## AlB2-type HfB2 (P6/mmm)
DFT-r2SCAN results
remark: without LO-TO splitting
maximum zone-center phonon frequency (no LO-TO splitting): 819 cm-1

## As1 Cu1 K2 (Cmcm), external pressure of 4.5 GPa
DFT-PBE results
remark: without LO-TO splitting
maximum zone-center phonon frequency (no LO-TO splitting): 297 cm-1

## Al2 B1 N3, 2D sheet, under an in-plane biaxial strain of -2%
DFT-PBEsol results
remark: without LO-TO splitting
maximum zone-center phonon frequency (no LO-TO splitting): 1257 cm-1

## As2 Ga3 N1 (I-4m2)
DFT-r2SCAN results
remark: without LO-TO splitting
maximum zone-center phonon frequency (no LO-TO splitting): 452 cm-1

## Br6 Rb2 Sn1 Sr1 (P21/c)
SevenNet-0 (machine-learned potential) results
remark: without LO-TO splitting
maximum zone-center phonon frequency (no LO-TO splitting): 145 cm-1

## Cd1 Mg1 S1 Te1 (R3m)
DFT-PBE results
remark: without LO-TO splitting
maximum zone-center phonon frequency (no LO-TO splitting): 256 cm-1

## Cu2O (Pn-3m), +4.5% uniaxial strain along [110], other dimensions held
DFT-PBEsol results
remark: without LO-TO splitting
maximum zone-center phonon frequency (no LO-TO splitting): 616 cm-1
experiment: unstrained Cu2O (cuprite, Pn-3m): highest zone-centre phonon 605 cm⁻¹ (single crystal, infrared reflectance with Kramers-Kronig transformation)

## In3AlP2Sb2 (R3m)
DFT-PBE results
remark: without LO-TO splitting
maximum zone-center phonon frequency (no LO-TO splitting): 323 cm-1